Simulation summary

B3AlAsSb3 in R3m; HSE06; computed band gap: 0.00 eV
BeCdGe2P4 in I-4; PBEsol; hole mass (harmonic mean over directions): 0.224 m_e; shear modulus (Hill average): 48.02 GPa; Young's modulus (Hill average): 120.2 GPa; elastic constant C11: 124.4 GPa; elastic constant C12: 57.52 GPa
PtPd in P-6m2; PBEsol; resistivity times mean free path, ρλ (in the basal plane): 3.898 10⁻¹⁶ Ω m²; resistivity times mean free path, ρλ (along c): 8.357 10⁻¹⁶ Ω m²
ordered Al0.75In0.25As in P-43m, at 1.5 GPa; BLYP (remark: without LO-TO splitting); highest zone-center phonon: 349 cm⁻¹
CoPdNi2N in P4/mmm; r²SCAN (remark: not the ground state; doubtful); bulk modulus: 216 GPa
Cd6ZnSe7 in R3m; BEEF-vdW; electron effective mass: 0.07 electron masses
chalcopyrite AgInS2 in I-42d, -1% uniaxial strain along [100]; SevenNet-0 (machine-learned potential); lowest optical phonon at the zone centre (negative if imaginary): 33.61 cm⁻¹
HfRhPdSn in F-43m; PBEsol; volume: 17.0 Å³ per atom
ordered Hf0.5Zr1.5N in Amm2; LDA; density of states within about 0.2 eV of the Fermi level: 0.505 states/eV per atom
K2ZnGeCl6 in R3, +3% biaxial strain in the (10-10) plane; B3LYP; lowest optical phonon at the zone centre (negative if imaginary): 35.26 cm⁻¹
TaNb3C2Se4 in Cm; r²SCAN+D3(BJ); density of states within about 0.4 eV of the Fermi level: 0.222 states/eV per atom; highest zone-centre vibration of the computed cell: 606.7 cm⁻¹; energy of mixing from Nb2CSe2 and Ta2CSe2 in the R-3m structure: -2.403 meV/atom
CsSnCl2Br in Cm; SOGGA; formation energy: -1.41 eV per atom
ordered CdSe0.5Te0.5 in P3m1; vdW-DF3-opt2; volume: 32.1 Å³ per atom
NiP in Cmcm; PBEsol; mean Fermi velocity: 6.520 10⁵ m/s
Pd2CuAl3 in P4/mmm; PET-OMat-S (machine-learned potential); lowest optical phonon at the zone centre (negative if imaginary): 83.19 cm⁻¹
B2PAs in I-42d, -4.5% uniaxial strain along [110], other dimensions held; PBEsol; energy relative to the unstrained cell: 31.20 meV/atom; uniaxial stress, positive in tension: -18.57 GPa
CdBeSSe in Pmn2_1, +2.4% biaxial strain in the (001) plane, other dimensions held; HSE06; computed band gap: 2.84 eV
W2Pt in I4/mcm, on the lattice of W2Co; HSE06 (remark: without LO-TO splitting); highest zone-center phonon: 385 cm⁻¹
Pt5Li in C2/m; BEEF-vdW; density of states within about 0.2 eV of the Fermi level: 0.927 states/eV per atom
Ga2S2Te in Cc, -1.5% uniaxial strain along [100]; PET-MAD-S 1.6 (machine-learned potential) (remark: without LO-TO splitting); highest zone-center phonon: 385 cm⁻¹
Pb2Ge3C in Cm, at 2 GPa; HSE06; volume: 23.1 Å³ per atom
2H-AgAlO2, +2.25% uniaxial strain along [1-100]; OFR2; computed band gap: 1.60 eV; vs observed: unstrained AgAlO2 (Pna21): band gap 2.83 eV
ZnSnF6 in R-3, -3% biaxial strain in the (0001) plane; PET-OMat-S (machine-learned potential); volume: 14.0 Å³ per atom; vs observed: unstrained ZnSnF6 (R-3): volume 13.55 Å³/atom (diffraction)
Rh in P6_3/mmc; r²SCAN; lowest optical phonon at the zone centre (negative if imaginary): 91.47 cm⁻¹
BaCuSn3 in I4mm, +0.5% biaxial strain in the (100) plane; LDA; computed band gap: 0.00 eV
GaB4N4Sb in Imm2; r²SCAN; density: 5.187 g/cm³; mean distance to the nearest neighbour: 1.728 Å; lattice constant a: 2.700 Å; lattice constant b: 2.704 Å; lattice constant c: 25.50 Å; mean distance from the N site to its first shell of neighbours: 1.598 Å
PtS in P4_2/mmc, -1.6% biaxial strain in the (110) plane; PET-OMat-S (machine-learned potential); energy relative to the unstrained cell: 3.875 meV/atom; mean in-plane stress, positive in tension: -2.125 GPa
YLu3Zr2P6 in Amm2; r²SCAN+SOC; volume: 20.2 Å³ per atom
Ba2H3Br in P-3m1; PBEsol; volume: 20.7 Å³ per atom; vs observed: volume 21.56 Å³/atom (diffraction)
LaTi2Ir3 in P4/mmm; SevenNet-l3i5 (machine-learned potential); elastic constant C44: 20.06 GPa; Poisson's ratio (Hill average): 0.423; longitudinal speed of sound in a polycrystal: 3.971 km/s; transverse speed of sound in a polycrystal: 1.448 km/s; elastic Debye temperature: 188.1 K
ZrVCr4 in F-43m; LDA; density of states within about 0.4 eV of the Fermi level: 0.910 states/eV per atom; shear modulus (Hill average): 62.57 GPa; Young's modulus (Hill average): 172.3 GPa; highest zone-centre vibration of the computed cell: 422.0 cm⁻¹; energy of mixing from ZrCr2 and VCr2 in the Fd-3m structure: 26.07 meV/atom; Poisson's ratio (Hill average): 0.377
ZrMoS4 in Pmmn, +3.6% uniaxial strain along [100]; rVV10; computed band gap: 0.00 eV